formula & symmetry & system & measured & method & remark & result \\
\hline
IrNiCu$_{3}$Al$_{5}$ & P4mm & - & - & r²SCAN & - & ΔE$_{f}$ -0.48 eV per atom \\
VPd6Au2 & C2/m & - & - & r²SCAN & - & density of states within about 0.2 eV of the Fermi energy 0.798 states/eV per atom; spin polarisation near the Fermi level 33.67 %; maximum local spin moment 1.909 μB \\
Al$_{4}$BP$_{5}$ & I-4m2 & constrained to the Ga$_{4}$BP$_{5}$ lattice & - & HSE & - & computed electronic band gap 1.73 eV \\
CaMg$_{2}$La & Fm-3m & - & - & GGA-PBEsol & - & ΔE$_{f}$ -0.09 eV per atom \\
MgNbFeAl & F-43m & constrained to the MgNbRuAl lattice & - & HSE & doubtful & direction-averaged hole mass m$_{h}$ (harmonic mean) 0.643 m0 \\
Zn$_{2}$Al$_{2}$N$_{2}$SO & Pm & constrained to the Zn$_{2}$Ga$_{2}$N$_{2}$SO lattice & - & PBE0-1/3 & - & computed min. direct gap 3.370 eV \\
Y4Au4SiGe3 & Cm & +2.4% biaxial strain in the (010) plane & - & vdW-DF3-opt1 & - & density of states within about 0.4 eV of the Fermi energy 0.429 states/eV per atom \\
SrPdFeAs$_{2}$ & F222 & +2.4% [001] uniaxial strain, lateral dimensions fixed & - & GGA-PBEsol & - & magnetic moment per atom 0.00 μB/atom \\
GeTl$_{2}$S$_{4}$ & C2/m & - & - & vdW-DF-cx & - & density of states within about 0.2 eV of the Fermi energy 0.192 states/eV per atom \\
C10H24Cu2N4O8 & P-1 & at 1 GPa & - & HSE06+D3(BJ) & not the ground state; doubtful & direction-averaged hole mass m$_{h}$ (harmonic mean) 2.472 m0 \\
Rh2Al3 & P-3m1 & - & - & GGA-PBEsol & - & bulk modulus B$_{0}$ 160 GPa \\
Pd$_{9}$AgBi$_{2}$ & P4/mmm & - & - & r²SCAN & - & ΔE$_{f}$ -0.19 eV per atom \\
1T-tantalum ditelluride & P-3m1 & - & TaTe2 (C2/m): volume 26.32 Å³/atom (diffraction) & BEEF-vdW & - & volume 28.7 Å³/atom \\
Pt$_{3}$AgSi$_{6}$ & R-3m & - & - & BEEF-vdW & - & density of states within about 0.2 eV of the Fermi energy 0.202 states/eV per atom \\
VMoN$_{2}$ & P-6m2 & - & - & HSE & - & ΔE$_{f}$ -0.80 eV per atom \\
ZrSiC$_{2}$ & R3m & - & - & r²SCAN & doubtful & direction-averaged hole mass m$_{h}$ (harmonic mean) 2.565 m0 \\
AuIn$_{2}$ & Pnma & (001) in-plane biaxial strain of -2% & unstrained AuIn2 (Fm-3m): volume 22.91 Å³/atom (diffraction) & r²SCAN & - & volume 22.3 Å³/atom \\
GeSiCSn & I2$_{1}$2$_{1}$2$_{1}$ & - & - & GGA-PBEsol & - & CBM effective mass 0.31 m0 \\
V$_{6}$PdPt & Pm-3 & - & - & OFR2 & - & volume 13.5 Å³/atom \\
Rb$_{2}$MgHgF$_{6}$ & Fm-3m & - & - & LDA & - & shear modulus (VRH average) 26.90 GPa; E$_{Hill}$ 72.38 GPa; C$_{11}$ 130.8 GPa; C$_{12}$ 51.42 GPa; C$_{44}$ 20.63 GPa \\
CoNiAl$_{5}$ & R3m & - & - & PET-OMat-S (machine-learned potential) & - & shear modulus (VRH average) 48.02 GPa; E$_{Hill}$ 125.7 GPa; C$_{11}$ 163.0 GPa; C$_{12}$ 88.65 GPa; C$_{13}$ 62.45 GPa; C$_{33}$ 234.4 GPa \\
WO3 & P4/nmm & - & a = 5.303, c = 3.935 Å (diffraction); WO3 (P21/c): density 7.16 g/cm³ & HSE & - & lattice parameter a 5.299 Å; c lattice constant 3.957 Å; calculated density 6.929 g/cc \\
Pd$_{4}$PtS & C2/m & - & - & AM05 & - & density of states within about 0.2 eV of the Fermi energy 0.834 states/eV per atom \\
ZrPtSb & Pnma & - & - & PET-OMat-S (machine-learned potential) & - & bulk modulus B$_{0}$ 143 GPa \\
SnC$_{2}$N$_{2}$S$_{2}$ & P-1 & - & - & LAK & doubtful: it includes the strain energy of another functional's geometry & ΔE$_{f}$ 0.00 eV per atom \\
La$_{5}$P$_{4}$S & Immm & - & - & PET-OMat-S (machine-learned potential) & - & lowest zone-center optical phonon frequency (negative if imaginary) 68.59 cm-1 \\
Ba$_{2}$MgSe$_{2}$F$_{2}$ & P-4m2 & - & - & GGA-PBEsol & - & bulk modulus B$_{0}$ 49 GPa \\
Rh$_{3}$Zn$_{2}$In & P4/mmm & - & - & LDA & - & density of states within about 0.2 eV of the Fermi energy 0.393 states/eV per atom \\
Fe$_{2}$PtPd$_{3}$Ir$_{2}$ & Pmmm & - & - & vdW-DF-C09 & - & density of states within about 0.2 eV of the Fermi energy 1.067 states/eV per atom; spin polarisation near the Fermi level -8.87 %; maximum local spin moment 3.097 μB \\
Rb$_{2}$MgIBr$_{3}$ & Immm & at 6 GPa & - & PET-MAD-S 1.6+D3(BJ) (machine-learned potential) & - & volume 30.2 Å³/atom \\
AgCuZn$_{4}$ & C2/m & (100) in-plane biaxial strain of -4.5% & - & HSE & doubtful: it relaxed to a cell whose proportions differ from the given one's by over 8% & density of states within about 0.2 eV of the Fermi energy 0.185 states/eV per atom; strain energy per atom 11.58 meV atom⁻¹; average in-plane stress (σ$_{xx}$ + σ$_{yy}$)/2 (tensile > 0) -1.901 GPa \\
PbB$_{2}$Te$_{4}$ & I422 & - & - & MACE-MPA-0 (machine-learned potential) & - & ΔE$_{f}$ 0.12 eV per atom \\